Q: What does r²SCAN+rVV10 give for Pb₂SSe (P4/nmm) (+2.25% shear strain between [100] and [001])?
A: The minimum optical phonon frequency ω_min at the Γ point (imaginary modes negative) is 11.68 cm⁻¹.

Task: estimate the DFT (PBEsol) result for Mg₂CdZn₃O₆ (Cm) (-1.5% uniaxial strain along [001]).
Answer: calculated min. direct gap 1.106 eV

Task: estimate the vdW-DF-C09 result for InGaAsSb (R3m).
Answer: calculated bandgap 0.0 eV

Task: estimate the MACE-MPA-0+D3(BJ) (machine-learned potential) result for SrLaZnSbO₆ (F4̄3m).
Answer: volume per atom 13 Å³ per atom

Task: estimate the DFT (PBEsol) result for Hf₂Zr₃Ti₃N₈ (P2/m) (-3% biaxial strain in the (001) plane).
Answer: density of states within about 0.4 eV of the Fermi energy 0.327 states/eV per atom, E(ε) − E(0) 45.82 meV/atom and ⟨σ_∥⟩ (tension positive) -24.43 GPa

Q: What does DFT (PBEsol) give for zinc-blende ZnS (+3% shear strain between [110] and [001])?
A: The minimum optical phonon frequency ω_min at the Γ point (imaginary modes negative) is 276.7 cm⁻¹.

Q: What does DFT-LDA give for Zr₃N₄ (Fd3̄m) (remark: doubtful)?
A: The hole conductivity effective mass (directional harmonic mean) is 0.630 m₀.

Task: estimate the SevenNet-l3i5 (machine-learned potential) result for Al4HfZrC5 (R3m) (-1% biaxial strain in the (11-20) plane).
Answer: E(ε) − E(0) 2.919 meV/atom and ⟨σ_∥⟩ (tension positive) -3.905 GPa

Q: What does r2SCAN meta-GGA give for AlGaN2 (R-3m) (on the lattice of ScGaN2)?
A: The minimum optical phonon frequency ω_min at the Γ point (imaginary modes negative) is -54.77 cm⁻¹, the mean high-frequency relative permittivity is 6.957 and the static refractive index n(0) averaged over directions is 2.638.
Experiment gives Al0.5Ga0.5N (alloy, P63mc) an electronic permittivity of 4.4 (film, in the basal plane, infrared ellipsometry).

Q: What does DFT (PBE) give for HfZrO₄ (P4̄m2)?
A: The B_0 is 171 GPa.

Q: What does MACE-MPA-0 (machine-learned potential) give for MoAs (I41md)?
A: The B_0 is 170 GPa.

Q: What does PET-OMAD-S (machine-learned potential) give for BaPO₃ (P2₁/c) (+1.5% uniaxial strain along [100])?
A: The E(ε) − E(0) is 0.507 meV/atom and the σ_uniaxial (tensile > 0) is 0.598 GPa.

Q: What does DFT (PBEsol) give for InAlSb2 (I-42d) (+3% biaxial strain in the (001) plane)?
A: The volume per atom is 33 Å³ per atom.

Q: What does revTPSS give for HgAgBrI (P3m1) (remark: doubtful)?
A: The density of states within about 0.4 eV of the Fermi energy is 0.522 states/eV per atom.

Task: estimate the DFT (PBEsol) result for Pt (Fm3̄m).
Answer: volume per atom 15 Å³ per atom
As measured, Pt (Fm-3m) has a volume of 15.08 Å³/atom (diffraction).

Q: What does PBE+D3 give for InTe (Fm-3m)?
A: The volume per atom is 30 Å³ per atom.
Experimentally, it has a volume of 29.22 Å³/atom (diffraction).

Q: What does r2SCAN meta-GGA give for CsNC (Amm2)?
A: The theoretical density is 3.437 g/cm3, the mean nearest-neighbor separation is 1.869 Å, the lattice constant a is 4.042 Å, the length of lattice vector b is 5.803 Å, the lattice parameter c is 6.548 Å and the average first-shell bond length around the C site is 1.170 Å.
When CsNC (cubic, Pm-3m) is measured, the density is 3.34 g/cm³ (298 K).

Q: What does DFT-LDA give for Ga₄B₃P₇ (Cm)?
A: The conduction-band effective mass is 0.33 m₀.

Q: What does GFN1-xTB (tight binding) give for In₄PAs₂Sb (R3m) (+3% biaxial strain in the (0001) plane)?
A: The volume per atom is 30 Å³ per atom.

Q: What does GFN1-xTB (tight binding) give for GeSi₂N₄ (P2₁/m) (+0.5% biaxial strain in the (100) plane)?
A: The E(ε) − E(0) is 0.577 meV/atom and the ⟨σ_∥⟩ (tension positive) is 1.556 GPa.

Task: estimate the DFT (PBEsol) result for Zn₂SSe (P4̄m2).
Answer: energy per atom referenced to the Cm structure 3.71 meV/atom

Q: What does HSE06 hybrid DFT give for Ge6Sn2Se7Te (Pm) (remark: doubtful: the gap is so narrow that the bands may be crossed or inverted)?
A: The calculated min. direct gap is 0.161 eV.

Task: estimate the PBE+D3(BJ) result for SnZrS₂Se₂ (P3m1).
Answer: enthalpy of formation -0.8 eV atom⁻¹

Task: estimate the MS2 result for CdSn₅O₆ (P4mm) (on the lattice of MgSn5O6).
Answer: density of states within about 0.4 eV of the Fermi energy 0.159 states/eV per atom

Q: What does PBE+D3(BJ) give for NbCl₅ (P2₁/c) (remark: without LO-TO splitting)?
A: The highest-frequency Γ mode without LO–TO splitting is 436 cm⁻¹.

Task: estimate the DFT (PBEsol) result for Ge₂Bi₂SeTe₄ (Cm).
Answer: volume per atom 30 Å³ per atom

Task: estimate the MACE-MPA-0 (machine-learned potential) result for TiMoN₂ (P3̄m1).
Answer: polycrystalline shear modulus in the Voigt-Reuss-Hill approximation 164.7 GPa, E_VRH 428.8 GPa, second-order elastic constant C11 578.6 GPa, second-order elastic constant C12 233.1 GPa, second-order elastic constant C13 230.6 GPa and second-order elastic constant C33 709.4 GPa

Q: What does r²SCANh give for InGa₂P₃ (R3)?
A: The calculated bandgap is 1.9 eV.

Task: estimate the r²SCAN+rVV10 result for ScGaAl2O6 (Cm) (on the lattice of GdGaAl2O6).
Answer: calculated min. direct gap 3.766 eV

Task: estimate the Stillinger-Weber (force field) result for Cd₄SSe₂Te (P3m1).
Answer: B_0 51 GPa

Task: estimate the DFT (PBEsol) result for beta-Mg₂P₂O₇ (C2/m) (-1.6% biaxial strain in the (001) plane).
Answer: lattice constant a 6.344 Å, length of lattice vector b 8.169 Å, lattice parameter c 4.562 Å, theoretical density 3.206 g/cm3, mean nearest-neighbor separation 1.625 Å and shortest bond length from P to its first coordination sphere 1.529 Å
In experiments on unstrained Mg2P2O7 (monoclinic, P21/c), the density is 3.06 g/cm³.

Q: What does GFN1-xTB (tight binding) give for AgCuBr₂ (R3m)?
A: The volume per atom is 28 Å³ per atom.